DFT results

Ta3Ru(110) surface [Fm-3m, no. 225], 4.5 Å film
functional: TASK
E_vac − EF: 4.05 eV

TaNbRu4Rh2 [Pmm2, no. 25]
functional: r2SCAN
cell length a: 3.874 Å
b lattice parameter: 3.881 Å
cell parameter along the c axis: 7.702 Å

Cu2SiS3(110) surface [Cmc2_1, no. 36], 10.9 Å film
functional: HISS
calculated band-gap energy: 2.98 eV
experiment: bulk Cu2SiS3 (Cc): band gap = 2.56 eV (powder)

WRu3CoSi5 [P4mm, no. 99], Fe_Ru (next to 1 Co, 4 Ru, 8 Si and 1 W), 1 in 12
functional: HSE06
density of electronic states g(E) within roughly 0.4 eV on either side of the Fermi level: 0.345 states/eV per atom